Computed values

| crystal | space group | experiment | method | formation energy [eV per atom] |
|---|---|---|---|---|
| tetragonal bismuth(III) oxybromide | P4/nmm | formation enthalpy = -1.03 eV/atom | HSE | -1.11 |
| K3Ta2AsSe11 | Cc | - | HSEsol | -0.83 |
| CsCl-type RhGa | - | formation enthalpy = -146.4 kJ/mol (powder, high-temperature direct synthesis calorimetry) | HSE06+D3 | -1.02 |
| AgCd2GaS4 | Pmn21 | - | GGA-PBEsol | -0.58 |
| LaRh | Cmcm | formation enthalpy = -113 kJ/mol (298 K, high temperature calorimetry) | DFT-LDA | -0.68 |
| lutetium manganite | P6_3cm | - | r2SCAN0 | -3.05 |
| SmBiW2O9 | Pnma | - | r²SCAN | -2.50 |
| eulytite-type bismuth orthogermanate | - | - | GGA-PBEsol | -1.53 |
| scheelite strontium tungsten oxide | - | formation enthalpy = -1639 kJ/mol, or -2.832 eV/atom (298 K, Barin's thermochemical tables) | GGA-PBEsol | -2.71 |
| antifluorite diberyllium boride | Fm-3m | formation enthalpy = -16.7 kcal/mol (298 K) | HSE | 0.09 |
| Magnéli phase V5O9 | - | formation enthalpy = -3393 kJ/mol (powder, 298.15 K, combustion calorimetry) | HSE | -2.65 |
| alpha-germanium(II) sulfide | - | formation enthalpy = -69 kJ/mol (orthorhombic) | MACE-MPA-0 (a learned potential that was trained on PBE), at its own relaxed structure and not DFT's | -0.26 |